Calculated properties

Within r²SCAN, BaGeIrO6 in No. 163 is found to have a mean atomic volume of 14.6 Å^3/atom. Experiment gives MgScAlO4 (rhombohedral YbFe2O4-type layered, R-3m) a bulk modulus of 143 GPa (300 K, high-pressure synchrotron powder XRD). MgScAlO4 in R3m was studied in AFQMC on the volume (with the RPA's size correction), where its AFQMC bulk modulus equals 172 GPa, its volume from auxiliary-field quantum Monte Carlo equals 10.77 Å^3/atom and its volume correction ΔV/V from AFQMC equals 0.2 %. CuCrTiO4 (copper chromium titanium oxide) in No. 91 was studied in r2SCAN+U, where its net spin moment equals 0.00 Bohr magnetons per atom. Within r2SCAN+U, MnAuF3 (manganese gold fluoride) in No. 139 (remark: the magnetic order is undecided) is found to have a net spin moment of 0.87 Bohr magnetons per atom. Ag2NbO3 in C2/m was studied in r²SCAN, where its volumetric mass density equals 6.44 g cm⁻³, its decomposition energy (negative if stable) equals 103 meV atom⁻¹, its atomization energy per atom equals 5.09 eV atom⁻¹ and its DOS at E_F equals 0.14 per eV per atom. intermetallic Mn2NbSn in No. 225 (double counting: fixed, bands: r2scan, kelvin: 600) was studied in r2SCAN+DMFT at 600 K with a fixed double counting, paramagnetic, where its charge gap of the paramagnetic DMFT solution equals 0.0 eV, its largest PM-state long-lived site magnetic moment along one axis calculated with DMFT equals 0.96 μ_B and its maximum DMFT instantaneous local moment √⟨m_z²⟩ equals 2.20 μ_B. Within HSE06, Ca6Pd5RhF24 (calcium palladium rhodium fluoride) in No. 69 (remark: the magnetic order is undecided) is found to have a largest local moment of 0.67 μ_B and a μ_0M of 0.02 T. Within r2SCAN+rVV10, phosphorus pentoxide in No. 11 is found to have a theoretical direct band gap of 5.81 eV.